First-principles data

Compound  Space group  Case  Method  Result  experimental value
rhombohedral ScFeO3  R-3c  -  DFT-r2SCAN  ΔH_f -2.56 eV per atom  -
antiperovskite Ba3SnO  -  (110) biaxial strain, ε_∥ = +3.6%, ε_⊥ = 0  MACE-MPA-0 (machine-learned potential)  total energy per atom referenced to zero strain 22.77 meV per atom; mean in-plane stress (negative in compression) 2.765 GPa  -
tetragonal PdTa2O6  P42/mnm  using the NiTa2O6 cell parameters  PBEsol+DMFT  largest long-lived d-shell local moment in the paramagnetic state 1.535 Bohr magnetons; largest unscreened (instantaneous) d-shell local moment 1.671 Bohr magnetons  -
tetragonal Ba2OTe  P4/nmm  (001) in-plane biaxial strain of -3%  DFT-HSE06  unit-cell edge length a 4.907 Å; c-axis length 10.17 Å; volumetric mass density 5.674 g cm⁻³; first-shell Ba bond distance (max.) 2.625 Å; out-of-plane strain normal to (001) 1.246 %  unstrained Ba2OTe (P4/nmm): a = 5.034, c = 9.944 Å (200 K, diffraction)